Within GGA-PBEsol, C5VZr4 [R-3m] is found to have a length of lattice vector a of 3.237 Å, a unit-cell parameter c of 39.38 Å, a density of 6.634 g/cm^3, a ⟨dNN⟩ of 2.271 Å, a d_min(V–first shell) of 2.176 Å and a longest V–X distance (X = first-shell neighbor) of 2.176 Å. MoSe4W [P-6m2] ((0001)-plane biaxial strain: +1.2%) was studied in PBE+D3(BJ), where its length of lattice vector a equals 3.319 Å, its unit-cell parameter c equals 12.70 Å, its density equals 8.166 g/cm^3, its ⟨dNN⟩ equals 2.540 Å, its d_min(W–first shell) equals 2.543 Å and its longest W–X distance (X = first-shell neighbor) equals 2.543 Å. Within GGA-PBEsol, TaNbP2 [Imm2] (+0.5% uniaxial strain along [010]) is found to have a length of lattice vector a of 3.302 Å, a lattice constant b of 3.337 Å, a unit-cell parameter c of 11.27 Å, a density of 8.977 g/cm^3, a ⟨dNN⟩ of 2.515 Å and a d_min(P–first shell) of 2.512 Å. LaAu [Cmcm] (+1% biaxial strain in the (001) plane) was studied in r²SCAN, where its length of lattice vector a equals 4.027 Å, its lattice constant b equals 11.66 Å, its unit-cell parameter c equals 4.762 Å, its density equals 9.980 g/cm^3, its ⟨dNN⟩ equals 3.148 Å and its d_min(La–first shell) equals 3.168 Å. Experimentally, LaAu (Cmcm) has a = 3.95, b = 11.2, c = 4.78 Å (on the paper's own axes). As3BiFe4Li4 [P4mm] (uniaxial strain ∥ [001]: -2.4%) was studied in GGA-PBEsol, where its length of lattice vector a equals 5.431 Å, its unit-cell parameter c equals 6.071 Å, its density equals 6.352 g/cm^3, its ⟨dNN⟩ equals 2.460 Å, its d_min(Bi–first shell) equals 2.564 Å and its longest Bi–X distance (X = first-shell neighbor) equals 2.749 Å. GeRu2Si [P4/mmm] was studied in r²SCAN, where its length of lattice vector a equals 2.959 Å, its unit-cell parameter c equals 5.953 Å, its density equals 9.648 g/cm^3, its ⟨dNN⟩ equals 2.553 Å, its d_min(Ru–first shell) equals 2.537 Å and its longest Ru–X distance (X = first-shell neighbor) equals 3.082 Å. Within GGA-PBEsol, AlInO3 [R32] (uniaxial strain ∥ [0001]: +0.75%) is found to have a length of lattice vector a of 5.183 Å, a unit-cell parameter c of 13.71 Å, a density of 5.928 g/cm^3, a ⟨dNN⟩ of 1.976 Å, a d_min(Al–first shell) of 1.927 Å and a longest Al–X distance (X = first-shell neighbor) of 1.987 Å. Within r²SCAN, hexagonal yttrium monoaluminate [P63/mmc] (uniaxial strain ∥ [1-100]: -1.6%) is found to have a length of lattice vector a of 3.414 Å, a unit-cell parameter c of 11.46 Å, a density of 4.661 g/cm^3, a ⟨dNN⟩ of 1.925 Å, a d_min(Y–first shell) of 2.239 Å and a longest Y–X distance (X = first-shell neighbor) of 2.249 Å. As measured, unstrained YAlO3 (P63/mmc) has a = 3.68, c = 10.52 Å (diffraction). As measured, unstrained YAlO3 (orthorhombic perovskite, Pnma) has a density of 5.35 g/cm³. Within GGA-PBEsol, CoFe4Ni3 [I4/mmm] (uniaxial strain ∥ [001]: +3%) is found to have a length of lattice vector a of 4.902 Å, a unit-cell parameter c of 7.187 Å, a density of 8.816 g/cm^3, a ⟨dNN⟩ of 2.451 Å, a d_min(Ni–first shell) of 2.451 Å and a longest Ni–X distance (X = first-shell neighbor) of 2.496 Å. Re7Ta3 [P3m1] (at 6 gigapascals) was studied in GGA-PBEsol, where its length of lattice vector a equals 2.758 Å, its unit-cell parameter c equals 23.18 Å, its density equals 20.07 g/cm^3, its ⟨dNN⟩ equals 2.699 Å, its d_min(Re–first shell) equals 2.653 Å and its longest Re–X distance (X = first-shell neighbor) equals 2.909 Å. Within PBE+D3(BJ), CuP2SbSe6 [P-31c] ((11-20)-plane biaxial strain: +1.6%) is found to have a length of lattice vector a of 6.532 Å, a unit-cell parameter c of 13.09 Å, a density of 5.019 g/cm^3, a ⟨dNN⟩ of 2.323 Å, a d_min(Se–first shell) of 2.214 Å and a longest Se–X distance (X = first-shell neighbor) of 2.219 Å. Within GGA-PBEsol, Cr3HfN4 [Pm-3m] (remark: not the ground state) is found to have a length of lattice vector a of 4.251 Å, a density of 8.441 g/cm^3 and a ⟨dNN⟩ of 2.126 Å. GeN8Si2Sn3 [Pm] (at 4 gigapascals) was studied in r²SCAN, where its length of lattice vector a equals 8.012 Å, its lattice constant b equals 3.148 Å, its unit-cell parameter c equals 8.276 Å, its density equals 5.409 g/cm^3, its ⟨dNN⟩ equals 1.831 Å and its d_min(Si–first shell) equals 1.711 Å. Within LDA, a sheet of Sn4S5Se3 is found to have a length of lattice vector a of 7.336 Å, a ⟨dNN⟩ of 2.584 Å, a thickness d from the bottommost to the topmost atom of 3.059 Å, a d_min(Sn–first shell) of 2.553 Å and a longest Sn–X distance (X = first-shell neighbor) of 2.663 Å. Within r²SCAN, CuAu-type As2GaIn ((001)-plane biaxial strain: -0.8%) is found to have a length of lattice vector a of 4.121 Å, a unit-cell parameter c of 5.963 Å, a density of 5.482 g/cm^3, a ⟨dNN⟩ of 2.510 Å, a d_min(In–first shell) of 2.615 Å and a longest In–X distance (X = first-shell neighbor) of 2.615 Å. Within GGA-PBE, HfZrSnO6 [P3m1] (at 15 GPa) is found to have a length of lattice vector a of 3.513 Å, a unit-cell parameter c of 8.854 Å, a density of 8.500 g/cm^3, a ⟨dNN⟩ of 2.161 Å, a d_min(O–first shell) of 2.155 Å and a longest O–X distance (X = first-shell neighbor) of 2.529 Å. Within GGA-PBEsol, Mn2NiCuSb2 [R3m] (-1.6% uniaxial strain along [0001]) is found to have a length of lattice vector a of 4.196 Å, a unit-cell parameter c of 20.16 Å, a density of 7.709 g/cm^3, a ⟨dNN⟩ of 2.518 Å, a d_min(Sb–first shell) of 2.500 Å and a longest Sb–X distance (X = first-shell neighbor) of 2.963 Å. FeInO2 [Fddd] was studied in PBE+U, where its length of lattice vector a equals 9.280 Å, its lattice constant b equals 9.301 Å and its unit-cell parameter c equals 9.455 Å. AlIn4N5 [C2/m] ((001)-plane biaxial strain: -1%) was studied in GGA-PBEsol, where its length of lattice vector a equals 10.57 Å, its lattice constant b equals 3.173 Å, its unit-cell parameter c equals 7.911 Å, its density equals 7.952 g/cm^3, its ⟨dNN⟩ equals 2.200 Å and its d_min(Al–first shell) equals 2.134 Å. InGaSSe [P-6m2] was studied in rVV10, where its length of lattice vector a equals 3.877 Å, its unit-cell parameter c equals 16.27 Å, its density equals 4.635 g/cm^3 and its ⟨dNN⟩ equals 2.545 Å. Cr3Sb4W [P2/m] was studied in GGA-PBEsol, where its length of lattice vector a equals 5.656 Å, its lattice constant b equals 3.947 Å, its unit-cell parameter c equals 7.052 Å, its density equals 8.722 g/cm^3, its ⟨dNN⟩ equals 2.688 Å and its lattice parameter β (conventional cell) equals 90.08 °. Within GGA-PBEsol, C2SiTi [P3m1] is found to have a length of lattice vector a of 3.241 Å, a unit-cell parameter c of 5.057 Å, a density of 3.609 g/cm^3, a ⟨dNN⟩ of 1.913 Å, a d_min(Si–first shell) of 1.881 Å and a longest Si–X distance (X = first-shell neighbor) of 1.933 Å. CaO3Sr2 [P-3m1] ((0001)-plane biaxial strain: -2.4%) was studied in GGA-PBE, where its length of lattice vector a equals 3.508 Å, its unit-cell parameter c equals 8.944 Å, its density equals 4.587 g/cm^3, its ⟨dNN⟩ equals 2.499 Å, its d_min(Ca–first shell) equals 2.451 Å and its longest Ca–X distance (X = first-shell neighbor) equals 2.451 Å. AuGaIN [R3m] was studied in r²SCAN+D3(BJ), where its length of lattice vector a equals 3.159 Å, its unit-cell parameter c equals 29.33 Å, its density equals 8.010 g/cm^3 and its ⟨dNN⟩ equals 2.493 Å.